DFT results

PET-MAD-S 1.6 (machine-learned potential) run on tetragonal AuLi4 (space group I4/mmm) (remark: without LO-TO splitting) finished: highest zone-center phonon = 410 cm-1
hybrid DFT (HSE06) run on orthorhombic KLiCu2Br4 (space group I222) (remark: without LO-TO splitting) finished: highest zone-center phonon = 300 cm-1
DFT (r2SCAN) run on cubic Ba2AlVO6 (space group Fm-3m) (remark: without LO-TO splitting) finished: highest zone-center phonon = 713 cm-1
rev-vdW-DF2 run on trigonal Sc3C2 (space group P-3m1), at p = 15 GPa (remark: without LO-TO splitting) finished: highest zone-center phonon = 586 cm-1
hybrid DFT (HSE06) run on tetragonal SrLi2SiTe4 (space group I-42m), biaxial ε∥ = +2.4%, (001) plane (remark: without LO-TO splitting) finished: highest zone-center phonon = 359 cm-1
GFN1-xTB (tight binding) run on Al4NP3 (space group Amm2) (remark: without LO-TO splitting) finished: highest zone-center phonon = 435 cm-1
DFT (PBEsol) run on orthorhombic Ta2NiSi2 (space group Immm) (remark: without LO-TO splitting) finished: highest zone-center phonon = 502 cm-1
DFT (r2SCAN) run on tetragonal TiCoSi (space group P4/nmm) (remark: without LO-TO splitting) finished: highest zone-center phonon = 430 cm-1
DFT (PBEsol) run on monoclinic TlMgScI2Br4 (space group C2) (remark: without LO-TO splitting) finished: highest zone-center phonon = 269 cm-1
DFT (r2SCAN) run on CoSb3 (space group Im-3), at 0.5 GPa (remark: without LO-TO splitting) finished: highest zone-center phonon = 271 cm-1 [expt.: CoSb3 (Im-3) at ambient pressure: highest zone-centre phonon = 275 cm⁻¹ (infrared reflectivity)]
DFT (r2SCAN) run on orthorhombic Ge3Sn2C3 (space group Fmm2) (remark: without LO-TO splitting) finished: highest zone-center phonon = 617 cm-1
hybrid DFT (HSE06) run on tetragonal BaSc2As2 (space group I4/mmm) (remark: without LO-TO splitting) finished: highest zone-center phonon = 298 cm-1
PET-OMAD-S (machine-learned potential) run on rhombohedral La4Zn3Ga (space group R-3m) (remark: without LO-TO splitting) finished: highest zone-center phonon = 128 cm-1
DFT (PBEsol) run on Zn2STe (space group R3m) (remark: without LO-TO splitting) finished: highest zone-center phonon = 323 cm-1
PET-MAD-S 1.6 (machine-learned potential) run on monoclinic Zr5W (space group C2/m), constrained to the Ta5W lattice (remark: without LO-TO splitting) finished: highest zone-center phonon = 231 cm-1
DFT (PBEsol) run on monoclinic In4BAs2PSb2 (space group Cm), (001) biaxial strain, ε∥ = -2.4%, ε⊥ = 0 (remark: without LO-TO splitting) finished: highest zone-center phonon = 601 cm-1